DFT results

As measured, PdCu (Pm-3m) at ambient pressure has a band gap of 0 eV (metallic, no gap). hybrid DFT (HSE06) predicts that β-PdCu (16 GPa) has a computed band gap of 0.00 eV.
rev-vdW-DF2 gives Pb2CdI6 (P-31m) a computed band gap of 2.24 eV.
hybrid DFT (HSE06) gives BaLaSi₂Ge₂ (#164) a computed band gap of 0.00 eV.
DFT (r2SCAN) predicts that intermetallic Au₂TiAl (#123) has a computed band gap of 0.00 eV.
hybrid DFT (HSE06) predicts that intermetallic V₃Mo (#225) has a computed band gap of 0.00 eV.
DFT-PBEsol gives the strontium cadmium bismuth fluoride SrCdBiF (#129) (-1% strain applied along the [110] axis) a computed band gap of 0.38 eV.
HSEsol gives HfVW2 (Cmmm) a computed band gap of 0.00 eV.
As measured, CuInTe2 (I-42d) has a band gap of 0.97 eV (single crystal, 300 K, direct, n-type, In-annealed, optical absorption). hybrid DFT (HSE06) predicts that CuAu-ordered copper indium telluride (#115) (remark: doubtful: the k-points may have missed a band edge, or a crossing of bands) has a computed band gap of 0.83 eV.